Calculated properties

Calculations on V2Rh3 [Immm] (at 16 GPa) with PBEsol+DMFT yield a largest lasting moment of a d shell in the paramagnet of 0.278 μB, a largest instantaneous moment of a d shell of 1.861 μB and a mass enhancement of the quasiparticles of 1.263.

Calculations on tetragonal Ag2CaSnS4 (silver calcium tin sulfide) [I-42m, no. 121] with GGA-PBEsol (remark: doubtful) yield a mean electronic relative permittivity of 6.870 and a long-wavelength refractive index (mean over directions) of 2.621.

With HSE, we obtain for Gd3ScO [Pm-3m] (-2.4% biaxial strain in the (001) plane) (remark: not the ground state) a net magnetic moment of 4.94 μB per atom.

With GGA-PBEsol, we obtain for cubic intermetallic TiNiPtAl [F-43m, no. 216] a formation energy of -0.81 eV per atom.

Calculations on In3TiAl2Sb6 [Pmm2] with N12 yield a volume of 31.9 Å³ per atom.

With rMS-RPBEl, we obtain for hexagonal intermetallic Li3Zn [P-6m2, no. 187] (remark: doubtful: the cell isn't fully relaxed) a formation energy of -0.02 eV per atom.

Calculations on tetragonal ordered Mg0.8Hg0.2O [I4/m, no. 87] with DD-RSH-CAM yield a calculated band gap of 3.06 eV.

Calculations on monoclinic ordered Pt3Si0.5Ge1.5 [C2/m, no. 12] with r²SCAN yield a density of 14.84 g/cm³, a mean distance to the nearest neighbour of 2.556 Å, a lattice constant a of 12.30 Å, a lattice constant b of 3.373 Å, a lattice constant c of 7.641 Å and a β of the conventional cell of 90.32 °.

With GAM, we obtain for tetragonal ordered Na0.5Li0.5GaS2 [I-4, no. 82] a volume of 22.6 Å³ per atom.

Calculations on rhombohedral MgSc2HfO6 (magnesium scandium hafnium oxide) [R3, no. 146] with MACE-MPA-0 (machine-learned potential) yield a bulk modulus of 153 GPa.

Calculations on cubic intermetallic HfIrCoAl [F-43m, no. 216] with HSE yield an elastic constant C44 of 118.8 GPa, a largest spin moment on one atom of 1.589 μB, a Poisson's ratio (Hill average) of 0.281, a longitudinal speed of sound in a polycrystal of 5.011 km/s, a transverse speed of sound in a polycrystal of 2.763 km/s and an elastic Debye temperature of 371.8 K.

With HISS+SOC, we obtain for tetragonal intermetallic CaAl3Au4 [P4/mmm, no. 123] a calculated band gap of 0.00 eV.

With r²SCAN, we obtain for PdIn6 [P4/mmm] a formation energy of -0.16 eV per atom.

Calculations on tetragonal Ba4PBiO [I4mm, no. 107] (sheared by +1.5% between the [100] and [001] axes) with GGA-PBEsol yield an energy relative to the unstrained cell of 0.351 meV/atom and a shear stress of 0.222 GPa.

Calculations on monoclinic TiP4 (titanium phosphide) [C2/m, no. 12] with r²SCAN yield a mean distance from the Ti site to its 6 nearest neighbours of 2.474 Å.

Calculations on HgCd4SeTe4 [R3m] (-0.75% biaxial strain in the (0001) plane) with GGA-PBEsol yield an energy relative to the unstrained cell of 0.871 meV/atom and a mean in-plane stress, positive in tension of -0.567 GPa.

With PET-OMAD-S+D3(BJ) (machine-learned potential), we obtain for rhombohedral CsAsF6 [R-3m, no. 166] (remark: without LO-TO splitting) a highest zone-center phonon frequency of 675 cm⁻¹.

Calculations on wurtz-stannite Ag2CdSiS4 (+1.6% (010) biaxial strain) with r²SCAN yield a volume of 22.5 Å³ per atom.

Calculations on monoclinic MnTa2O6 (manganese tantalum oxide) [C2/m, no. 12] with PBEsol+DMFT yield a largest lasting moment of a d shell in the paramagnet of 4.851 μB and a largest instantaneous moment of a d shell of 4.867 μB.

With r²SCAN, we obtain for HgCdZn2Se4 [Pmm2] (remark: without LO-TO splitting) a highest zone-center phonon frequency of 216 cm⁻¹.

With PBEsol+DMFT, we obtain for rhombohedral Ti2GaN (titanium gallium nitride) [R-3m, no. 166] (sheared by +2.25% between the [1-100] and [0001] axes) a largest lasting moment of a d shell in the paramagnet of 0.102 μB, a largest instantaneous moment of a d shell of 1.548 μB and a mass enhancement of the quasiparticles of 1.193.

Calculations on monoclinic ordered Zn0.8Cd0.2S0.4Te0.6 [Cm, no. 8] with Stillinger-Weber (force field) yield a bulk modulus of 70 GPa.

Calculations on monoclinic Cs2PbI4 (cesium lead iodide) [C2/m, no. 12] with HSE yield a calculated band gap of 3.20 eV.

With r²SCAN, we obtain for monoclinic Cu3AsTe2Se2 [C2, no. 5] (+3% strain applied along the [001] axis) a lattice constant a of 12.74 Å, a lattice constant b of 5.715 Å, a lattice constant c of 5.952 Å, a density of 5.863 g/cm³, a mean distance to the nearest neighbour of 2.442 Å and a shortest distance from As to its first shell of neighbours of 2.504 Å.

With PET-OMat-S (machine-learned potential), we obtain for orthorhombic intermetallic TaPd2 [Immm, no. 71] (-2.25% strain applied along the [001] axis) a volume of 15.8 Å³ per atom. As measured, unstrained TaPd2 (Immm) has a volume of 15.36 Å³/atom (diffraction).

With HSE, we obtain for InAlP2 [P-4m2] a calculated smallest direct gap of 2.143 eV. As measured, Al0.5In0.5P (alloy, F-43m) has a smallest direct gap of 2.69 eV (film, 5 K).

With GGA-PBEsol, we obtain for Mo2VC2 [R-3m] a resistivity at 300 K of 24.9 μΩ cm.

With PET-OMAD-S (machine-learned potential), we obtain for monoclinic Pb5SnS2Te4 [Pm, no. 6] (-3.6% (100) biaxial strain) a lowest optical phonon at the zone centre (negative if imaginary) of 25.22 cm⁻¹.

With r²SCAN, we obtain for tetragonal ordered Sr0.5Ca0.5RuSi0.75Ge0.25 [I4mm, no. 107] a volume of 21.5 Å³ per atom.

Calculations on tetragonal GaNbO4 (gallium niobium oxide) [I-4, no. 82] with optPBE-vdW yield a formation energy of -2.43 eV per atom.

Calculations on tetragonal ordered ZnSe0.5Te0.5 [I-42d, no. 122] with PET-OMAD-S (machine-learned potential) yield a shear modulus (Hill average) of 24.60 GPa, a Young's modulus (Hill average) of 64.20 GPa, an energy relative to the P3m1 structure of -17.56 meV/atom, a Poisson's ratio (Hill average) of 0.305, a longitudinal speed of sound in a polycrystal of 3.961 km/s and a transverse speed of sound in a polycrystal of 2.098 km/s.

Calculations on tetragonal Ba2IrO4 (barium iridium oxide) [I4/mmm, no. 139] (+0.5% (110) biaxial strain) with HSE12+SOC yield a density of states within about 0.2 eV of the Fermi level of 0.162 states/eV per atom, an energy relative to the unstrained cell of 0.524 meV/atom and a mean in-plane stress, positive in tension of 1.076 GPa.